* PdNi3Ga3Al [R3, No. 146], neutral antisite Pd on the Al sublattice (PdAl), relative to the pure elements, supercell of 32 atoms: GGA-PBEsol E_f 1.6 eV
* LiNi2P2 [I4/mmm, No. 139], neutral Ni vacancy defect (VNi), 25-site supercell: HSEsol N(E) within ~0.4 eV of E_F 0.370 states/eV per atom
* Ti7Cr6 [R-3m, No. 166]: HSE calculated band-gap energy 0.0 eV
* Al3GaTeSe3 [Cm, No. 8]: rev-vdW-DF2 (remark: doubtful) electron band mass 0.39 m₀
* Ru3PtGeSi3, (110)-oriented film, ≈11 Å thick, Si → Ga substitution at the outermost Si sites: HSE N(E) within ~0.2 eV of E_F 0.260 states/eV per atom
* barium monoaluminate (BaAl2O4) [P6322, No. 182]: MS-B86bl calculated largest gap near E_F 4.602 eV, calculated E_gap (HOMO-LUMO) 4.602 eV [experiment: BaAl2O4 (P63): optical gap 6.5 eV (roughly, at 10 K, by ultraviolet excitation spectroscopy, on a powder)]
* CrPd4 [I4/m, No. 87], (110) facet, thickness t = 8.6 Å: HSE (remark: not the ground state) calculated band-gap energy 0.0 eV
* LiLuS2 [R-3m, No. 166]: HSE cell length a 3.826 Å, unit-cell parameter c 18.41 Å, mass density 5.250 g/cm^3, average nearest-neighbor distance 2.685 Å, average distance d_avg from S to the 6 nearest atoms 2.690 Å [experiment: a = 3.813, c = 18.41 Å (α-NaFeO2 type, X-ray diffraction)]